Computed values

formula & space group & system & theory & result & expt. \\
\hline
rhombohedral LaAlO3 & R-3c & -3% biaxial strain in the (0001) plane & HISS & calculated direct band gap 5.658 eV & unstrained LaAlO3 (R-3c): band gap = 5.6 eV (single crystal, optical measurement) \\
rhombohedral Na$_{2}$ZrCl$_{6}$ & R-3, #148 & - & PET-OMAD-S+D3(BJ) (machine-learned potential) & bulk modulus 17 GPa & - \\
tetragonal La$_{2}$Sc$_{2}$Sn$_{2}$N & I4/mmm, #139 & - & DFT-HSE06 & lowest optical-branch frequency at the BZ center (negative for an imaginary mode) 78.79 1/cm & - \\
hexagonal Sc$_{4}$SnC$_{2}$Se & P-6m2, #187 & - & DFT (LDA) & electronic density of states near the Fermi level (within about 0.2 eV) 0.267 states/eV per atom & - \\